Computed values

When Cu9Al2Ge [P4/mmm] is calculated with r2SCAN meta-GGA (remark: metallic, and in good metals electrons carry most of the heat), the bulk-to-shear modulus ratio is 2.62, the v_l is 5.34 km s⁻¹, the transverse elastic wave velocity v_t is 2.69 km s⁻¹, the average sound velocity is 3.01 km s⁻¹, the θ_D is 390 K and the minimum lattice thermal conductivity is 1.1 W m-1 K-1. When LaAg2PuO2Te2 [P4mm] is calculated with r2SCAN meta-GGA, the in-plane (ab) electron effective mass is 12 m₀. When MgZn2S3 [Imm2] is calculated with r2SCAN meta-GGA, the E(VB) − E(VB−1) is 0.00 eV. We ran r2SCAN meta-GGA on Ti6RhZn [Pm-3] and found that its n(Ti 3d) per atom summed over filled states is 3.0, its Ti 3d-band center vs. E_F (occupied states) is -1.34 eV, its n(Rh 4d) per atom summed over filled states is 8.3, its Rh 4d-band center vs. E_F (occupied states) is -2.95 eV, its n(Zn 3d) per atom summed over filled states is 9.9 and its Zn 3d-band center vs. E_F (occupied states) is -7.12 eV. Experimentally, C7H10O6 (P21) has a volume of 9.11 Å³/atom (293 K, diffraction). When C7H10O6 [P21] is calculated with r2SCAN+rVV10, the volume is 8.2 A^3/atom. When ZrCo4Sn6 [I-42m] is calculated with r2SCAN meta-GGA, the incompressibility is 118 GPa. We ran r2SCAN meta-GGA on Ca2Rh4SnGe3 [P-4m2] and found that its Ca-site V_zz is 1.00 ×10²¹ V/m², its η of the EFG at Ca is 0.27, its modulus of the calcium nuclear quadrupole coupling e²Qq/h is 0.990 MHz, its position of the highest-frequency peak in the calcium NQR spectrum is 0.211 MHz, its Sn-site V_zz is -13.0 ×10²¹ V/m² and its η of the EFG at Sn is 0.00. We ran r2SCAN meta-GGA on BaRh2In2 [I4/mmm] and found that its worst-axis resistivity scaling figure of merit ρ_0 × λ is 52.6 ×10⁻¹⁶ Ω m².